Calculated properties

Q: What does HSE06 hybrid DFT give for MgGa$_2$SiN$_4$ [Pmn2$_1$]?
A: The computed band gap is 4.5 eV.

Measurements on ZnO (P63mc) find a volume of 11.80 Å³/atom (diffraction).
Q: What does HSE06+D3 give for zinc-blende ZnO?
A: The average volume per atom is 12 Å^3/atom.

Q: What does HSE06 hybrid DFT give for Sc2WO6 [P42/mnm]?
A: The computed band gap is 4.0 eV.

Task: estimate the HSE06 hybrid DFT result for Sc6TeO12 [R-3].
Answer: computed smallest valence-to-conduction band separation at the same k-point 5.41 eV and computed band-gap energy (incl. SOC) 5.41 eV

Task: estimate the r²SCAN+rVV10 result for a (010)-oriented surface of BiGaSe$_3$ [Ama2].
Answer: semilocal electron affinity χ = E$_{vac}$ − E$_C$ 4.56 eV and semilocal IP 6.06 eV

Task: estimate the r2SCAN meta-GGA result for MgTaPt$_6$ [Fm$\bar{3}$m].
Answer: ΔH$_f$ -0.8 eV/atom

Q: What does r2SCAN meta-GGA give for Y$_5$Si$_4$ [Pnma] (remark: the magnetic order is undecided)?
A: The maximum atomic magnetic moment μ$_{max}$ is 0.26 μ_B, the saturation magnetization is 0.13 T, the unsigned degree of spin polarisation at E$_F$ is 8 % and the energy by which FM order is favored over the best competing order is 2 meV per magnetic atom.

Q: What does HSE06 hybrid DFT give for Ti$_2$Si$_2$O$_7$ [C2/m]?
A: The computed smallest valence-to-conduction band separation at the same k-point is 3.20 eV.